Simulation summary

The (110) surface of gallium phosphide GaP (film 9.6 angstroms in thickness) was studied in HSE06@PBE, where its ionization potential equals 5.75 eV. When the (110) surface of GaP (F-43m) is measured, the ionisation energy is 6.01 eV ((110) face).
The (110) surface of tin selenide SnSe2 [I-42d] (film 10.2 angstroms in thickness) was studied in r²SCAN+rVV10, where its ionization potential equals 6.18 eV.
A sheet of gamma-InSe [R3m] (2 layers) was studied in PBE0@PBE, where its ionization potential equals 6.32 eV.
Within WC, the (11-20) surface of In5P2AsSb2 [R3m] (film 6.5 angstroms in thickness) is found to have an ionization potential of 4.87 eV.
Within DFT-LDA, a 2D sheet of beta-GaS (layer count 2) is found to have an ionization potential of 6.17 eV. In experiments on GaS (P63/mmc), the ionisation energy is 6.5 eV (ultraviolet photoemission in ultrahigh vacuum).
Within HSE06@PBE, the (11-20) surface of lead cadmium selenide PbCdSe2 [R-3m] (film 6.2 angstroms in thickness) is found to have an ionization potential of 4.97 eV.
Within DFT (PBEsol), the (010) surface of GeSiO4 [Cc] (8.9 Å film) is found to have an ionization potential of 6.91 eV.
Co substituting for Cr in a sheet of Cr2F3Cl3 (25% Co) was studied in PBE+U (remark: doubtful), where its ionization potential equals 7.48 eV.